With GAM, we obtain for Ca1 K1 O6 Ta2 [Cmmm] a mean density of states in a window of roughly ±0.2 eV centred on EF of 0.189 states/eV per atom. With DFT (r2SCAN), we obtain for In3 O6 Sc1 [R-3] (keeping the Y3ScO6 lattice) a bulk elastic modulus of 108 GPa. Calculations on Cr1 Hf1 N2 W2 [P4mm] with optB88-vdW (remark: doubtful: it includes the strain energy of another functional's geometry) yield a formation enthalpy of -0.9 eV per atom. Calculations on ScTiPd6 [P4/mmm] with HSEsol yield a calculated electronic band gap of 0.0 eV. With DFT-PBEsol, we obtain for SrMgZnSi2 [P4/nmm] a mean density of states in a window of roughly ±0.4 eV centred on EF of 0.252 states/eV per atom and a ΔE relative to the I-4m2 configuration of -15.50 meV per atom. With DFT (LDA), we obtain for ZrMnIr [Imma] (+1.5% biaxial strain in the (001) plane) a mean density of states in a window of roughly ±0.2 eV centred on EF of 1.053 states/eV per atom and a maximum local spin moment of 1.958 μB. With DFT-PBEsol, we obtain for CeAl [Cmcm] a crystal density of 6.444 g/cm³, an average nearest-neighbor distance ⟨dNN⟩ of 2.884 Å, a unit-cell parameter a of 3.185 Å, a unit-cell parameter b of 12.03 Å and a lattice constant c of 4.497 Å. In the lab, CeAl (CeAl type, Cmcm) shows a density of 5.43 g/cm³ (from lattice constants). With PET-OMat-S (machine-learned potential), we obtain for Ge7 S5 Se2 [R-3m] (remark: without LO-TO splitting) a highest phonon wavenumber at q = 0 (without LO–TO splitting) of 236 cm^-1. With DFT-PBEsol, we obtain for F1 In1 Pb1 Te1 [P4/nmm] a formation enthalpy of -0.9 eV per atom. Calculations on AgTlGeF6 [F-43m] (on the lattice of NaTlGeF6) with DFT-PBEsol yield an average nearest-neighbor distance ⟨dNN⟩ of 1.994 Å and an average distance from the Ag site to its 6 nearest neighbors of 2.327 Å. With DFT (r2SCAN), we obtain for Co1 Mn5 [P-62m] an atomic volume of 10 Å^3/atom. Calculations on F1 I1 Te1 Zr1 [P1] with r²SCAN+D3(BJ) yield a conduction-band effective mass of 0.56 m₀. With MACE-MPA-0 (machine-learned potential), we obtain for RhPdO2 delafossite (-2.4% uniaxial strain parallel to [0001]) a strain energy per atom of 5.236 meV per atom and an axial stress under uniaxial loading (tensile positive) of -5.579 GPa. With TASK, we obtain for Ti3Cr3CN5 [P3m1] a net spin moment of 0.7 Bohr magnetons per atom. Calculations on Fe1 H3 Na1 [P63/mmc] (FM configuration) with hybrid DFT (HSE06) (remark: doubtful: the result may have an error that comes from the set-up or the analysis) yield a maximum local spin moment of 2.061 μB. Calculations on molybdenum(IV) telluride [P63mc] (keeping the TiTe2 lattice) with hybrid DFT (HSE06) yield a calculated minimum direct band gap of 0.338 eV. Experimentally, MoTe2 (P63/mmc) has a smallest direct gap of 1.06 eV (roughly, as the A exciton's energy, at an unstated temperature, by spectroscopic ellipsometry, on exfoliated multilayer flakes).